| Formula | Space group | Case | Functional | Remark | Result | lab value |
|---|---|---|---|---|---|---|
| Ga2SbF | R-3m | - | DFT-PBEsol | - | theoretical density 6.545 g/cm³; average nearest-neighbour interatomic distance 2.737 Å; cell length a 4.445 Å; lattice parameter c 12.46 Å; mean distance d_avg of the 6 nearest atoms from the F site 2.698 Å | - |
| Co3NiSi8 | R-3m | - | DFT-PBE | - | volume per atom 13 Å3/atom | - |
| cubic BaZrO3 | Pm-3m | - | GW (G0W0@PBE) | - | theoretical E_g^dir 4.873 eV | smallest direct gap = 4.86 eV (cubic perovskite, UV-visible transmittance) |
| IrPt3Ni4Si8 | Pm | -0.8% uniaxial deformation along [100] | DFT-PBE | - | mean density of states in a window of roughly ±0.4 eV centred on E_F 0.270 states/eV per atom | - |
| NbWTe4 | P-6m2 | - | rev-vdW-DF2 | - | cell length a 3.609 Å; theoretical density 8.277 g/cm³; average nearest-neighbour interatomic distance 2.770 Å | - |
| CuIn2O4 | Fd-3m | - | PET-OMat-S (machine-learned potential) | - | volume per atom 13 Å3/atom | CuIn2O4 (I4/mmm): volume = 13.51 Å³/atom (diffraction) |
| LiPS3 | C2/m | +2% uniaxial deformation along [010] | DFT-PBE | - | first-shell P bond distance (max.) 2.158 Å; average Poisson strain -0.559 % | - |
| Rb | Im-3m | - | DFT-PBE | - | K_0 3 GPa | bulk modulus = 2.61 GPa (isothermal, diamond anvil cell XRD) |
| Na2Ta2P3Cl3 | Amm2 | - | DFT-PBE | - | volume per atom 21 Å3/atom | - |
| Na4SeSO8 | F222 | -3.6% uniaxial deformation along [100] | r2SCAN+D3(BJ) | - | average electron effective mass 0.65 m0 | - |
| InAlN2 | Pmc21 | +1.6% biaxial strain in the (001) plane | DFT-PBE | - | first-shell Al bond distance (max.) 1.969 Å; strain perpendicular to the (001) plane -0.941 % | - |
| TiIrSi | Pnma | +1.2% uniaxial strain along [010] | SevenNet-0 (machine-learned potential) | - | strain energy per atom 0.420 meV/atom; applied uniaxial stress (σ > 0 for tension) 0.731 GPa | - |
| HfNiTi2Si4 | P4/mmm | - | WC | doubtful: it includes the strain energy of another functional's geometry | formation energy per atom -0.5 eV/atom | - |
| Cd3Br4Cl2 | P-1 | under biaxial strain of -3.6% in the (100) plane | rev-vdW-DF2 | - | strain energy per atom 15.53 meV/atom; mean in-plane stress σ_∥ (positive = tensile) -2.403 GPa | - |
| ordered Ge0.375Si0.625 | Cmm2 | - | DFT-PBE | - | frequency of the lowest Γ-point optical mode (negative values denote imaginary frequencies) 90.32 cm-1 | - |
| ordered Ga0.5Al0.5Sb | P3m1 | - | PET-OMAD-S (machine-learned potential) | - | volume per atom 29 Å3/atom | - |
| LiCH3S3 | Pna21 | - | PBE+D3 | - | theoretical E_g^dir 2.511 eV | - |
| antiperovskite Sc3SnC | - | constrained to the Sc3AlC lattice | PET-OMat-S (machine-learned potential) | - | K_0 108 GPa | - |
| MgLu2Ta | Fm-3m | - | MACE-MPA-0 (machine-learned potential) | doubtful: the cell is unstable against strain in DFT | Hill shear modulus 20.37 GPa; E_Hill 54.74 GPa; single-crystal elastic constant C11 66.06 GPa; single-crystal elastic constant C12 54.58 GPa; single-crystal elastic constant C44 44.06 GPa; ν_VRH 0.344 | - |
| zinc-blende GeC | F-43m | [111] axis strained by +3.6%, remaining dimensions unchanged | HSE06+D3(BJ)-ATM | doubtful: it includes the strain energy of another functional's geometry | strain energy per atom 44.95 meV/atom | - |
| ordered W0.5Mo0.5 | Cmmm | - | SevenNet-l3i5 (machine-learned potential) | - | formation energy per atom 0.0 eV/atom | - |
| ZrSnSSe3 | P3m1 | under biaxial strain of +1% in the (0001) plane | PBE+D3(BJ) | - | strain perpendicular to the (0001) plane -0.609 % | - |
| Pb2HfSnO6 | Amm2 | - | DFT-PBEsol | - | volume per atom 14 Å3/atom | - |
| SiGeN2O | Cc | +1% uniaxial deformation along [100] | HSE06@PBE | - | theoretical E_g^dir 5.100 eV | - |
| MgFeO2 | Pmmm | - | DFT-PBEsol | - | theoretical bandgap 0.0 eV | - |
| In2Te3 | Imm2 | +3% uniaxial deformation along [001] | PET-OMAD-S (machine-learned potential) | - | volume per atom 35 Å3/atom | unstrained In2Te3 (F-43m): volume = 35.18 Å³/atom (diffraction) |
| Ge2Si5 | Cm | under 1 GPa | DFT-HSE06 | - | theoretical E_g^dir 1.272 eV | - |
| In2Al4AsPSb4 | P3m1 | [1-100]–[11-20] shear strain: +2.25% | RPBE | doubtful: it includes the strain energy of another functional's geometry | strain energy per atom 1.023 meV/atom | - |
| BeS2 | Cccm | +1.5% biaxial strain in the (001) plane | PET-OMat-S (machine-learned potential) | - | volume per atom 21 Å3/atom | - |
| MnB2 | P6/mmm | - | CHGNet 0.3.0 (machine-learned potential) | not the ground state | volume per atom 8 Å3/atom | volume = 7.92 Å³/atom (diffraction) |
| In5AlP6 | P-4m2 | +2.4% uniaxial strain along [001], other dimensions held | HSE06@PBE | - | theoretical bandgap 1.2 eV | - |
| B2 TiRu | Pm-3m | -2.4% uniaxial strain along [110] | PET-OMat-S (machine-learned potential) | without LO-TO splitting | ω_max(Γ) 229 cm-1 | - |